Simulation summary

Task: estimate the DFT-r2SCAN result for HfSi (space group Cmcm).
Answer: calculated VBM–CBM gap 0.00 eV

Q: What does HSE06@PBE give for Al₅InSb₆ (space group P31m, No. 157) (+2% (0001) biaxial strain, out-of-plane dimension fixed)?
A: The calculated VBM–CBM gap is 1.24 eV.

Task: estimate the DFT-r2SCAN result for CdZn₇Te₈ (space group R3m, No. 160) ((0001) biaxial strain, ε = +1%).
Answer: calculated VBM–CBM gap 1.33 eV

Q: What does GLLB-SC give for CdZnS₂ (space group P3m1, No. 156) ((112̄0) biaxial strain, ε = +3%)?
A: The calculated VBM–CBM gap is 2.28 eV.

Q: What does DFT-PBE give for Hg₄ZnSe₅ (space group R3m, No. 160) (+2% [0001] uniaxial strain, lateral dimensions fixed)?
A: The calculated VBM–CBM gap is 0.00 eV.

Q: What does DFT-PBE give for YInSc2Al2N6 (space group C2) (+1.6% uniaxial strain along [010], other dimensions held)?
A: The calculated VBM–CBM gap is 1.54 eV.

Measurements on unstrained HgS (red HgS, P3121) find a band gap of 2.1 eV.
Q: What does DFT-HSE06 give for HgS (space group P3₂21, No. 154) (with the lattice vectors of HgSe)?
A: The calculated VBM–CBM gap is 2.93 eV.

Task: estimate the WC result for KLaSiS₄ (space group P2₁/m, No. 11).
Answer: calculated VBM–CBM gap 2.56 eV

Task: estimate the PBEsol+D3 result for CdZnGa₄O₈ (space group F4̄3m, No. 216).
Answer: calculated VBM–CBM gap 1.89 eV

As measured, unstrained MgGeO3 (Pbca) has an optical gap of 5.68 eV (polycrystal, 295 K, diffuse reflectance).
Q: What does SCAN give for MgGeO₃ (space group R32, No. 155) ((0001) biaxial strain, ε = -1.2%)?
A: The calculated VBM–CBM gap is 3.76 eV.

Q: What does HSEsol give for a sheet of PtSSe?
A: The calculated VBM–CBM gap is 0.00 eV.

Task: estimate the revPBE result for Mn₂RhPd (space group P4/mmm, No. 123) (remark: not the ground state).
Answer: calculated VBM–CBM gap 0.00 eV

When PtAl (cubic chiral B20 (FeSi type), P213) at ambient pressure is measured, the band gap is 0 eV (metallic, no gap).
Q: What does DFT-PBE give for FeSi-type PtAl (P = 12 GPa)?
A: The calculated VBM–CBM gap is 0.00 eV.

Q: What does PBE+D3(BJ) give for Ga₃P₂Bi (space group I4̄m2, No. 119)?
A: The calculated VBM–CBM gap is 0.00 eV.

Experiment gives MgO (Fm-3m) a band gap of 7.6 eV.
Q: What does GW (G₀W₀@PBE) give for B3 MgO?
A: The calculated VBM–CBM gap is 5.56 eV.

Q: What does r2SCAN+rVV10 give for TaW₂MoS₈ (space group Pmm2, No. 25) (uniaxially strained by -2% along [100])?
A: The calculated VBM–CBM gap is 0.00 eV.

In the lab, In0.75Ga0.25P (P63mc) shows a band gap of 1.6 eV (nanostructure, 10 K, photoluminescence assigned to band-to-band emission).
Q: What does DFT (LDA) give for In₃GaP₄ (space group Cm, No. 8) ((001) biaxial strain, ε = -1.5%)?
A: The calculated VBM–CBM gap is 0.28 eV.

Task: estimate the PBE0@PBE result for Al2AsP (space group P-4m2).
Answer: calculated VBM–CBM gap 2.50 eV

Q: What does DFT-r2SCAN give for Ga4N3Sb (space group P3m1) (at 0.5 GPa)?
A: The calculated VBM–CBM gap is 0.00 eV.

Task: estimate the DFT-HSE06 result for a sheet of HfSSe.
Answer: calculated VBM–CBM gap 1.43 eV

Task: estimate the HSE06@PBE result for MgCdAl4O8 (space group F-43m).
Answer: calculated VBM–CBM gap 5.12 eV

Q: What does PBE+U give for HfGeO₄ (space group I4̄m2, No. 119)?
A: The calculated VBM–CBM gap is 2.40 eV.

As measured, unstrained TaN (ε, hexagonal B35) has a band gap of 0 eV (a metal, no gap).
Task: estimate the DFT-HSE06 result for TaN (space group P6₃mc, No. 186) (with the lattice vectors of WN) (remark: doubtful: the gap is so narrow that the bands may be crossed or inverted).
Answer: calculated VBM–CBM gap 0.14 eV

Q: What does DFT-HSE06 give for GeBi2STe3 (space group R3m) (remark: doubtful: the step to a band edge, which was taken from another method's bands, may not hold here)?
A: The calculated VBM–CBM gap is 0.00 eV.

When WMoS2Se2 (alloy, P63/mmc) is measured, the optical gap is 1.74 eV (nanostructure, UV-Vis absorbance).
Task: estimate the PBE0@PBE result for WMoS₂Se₂ (space group P3m1, No. 156) ((0001) biaxial strain, ε = +1.5%).
Answer: calculated VBM–CBM gap 1.80 eV

As measured, CuInSe2 (phase not stated) has a band gap of 1.03 eV (single crystal, listed with 7.7 K photoluminescence data).
Q: What does DFT-PBEsol give for CuInSe2 (space group P3m1)?
A: The calculated VBM–CBM gap is 0.00 eV.

Q: What does DFT-PBEsol give for Na₃ScF₆ (space group P2₁/c, No. 14) (+2% (001) biaxial strain, out-of-plane dimension fixed)?
A: The calculated VBM–CBM gap is 6.71 eV.

Experiment gives GeS (Pnma) a band gap of 1.59 eV (single crystal, room-temperature absorption).
Q: What does PBE0 give for orthorhombic GeS (space group Pnma)?
A: The calculated VBM–CBM gap is 2.40 eV.

Task: estimate the DFT-PBE result for NiFe (space group Cm, No. 8) ((001) biaxial strain, ε = +1%).
Answer: calculated VBM–CBM gap 0.00 eV

Q: What does HSE06@PBE give for Al2AsSb (space group C222) (-3% uniaxial strain along [100])?
A: The calculated VBM–CBM gap is 1.58 eV.

Q: What does WC give for HfZrO4 (space group P-4m2)?
A: The calculated VBM–CBM gap is 4.20 eV.

Q: What does PBE0@PBE give for PbSnI₆ (space group R3, No. 146)?
A: The calculated VBM–CBM gap is 1.82 eV.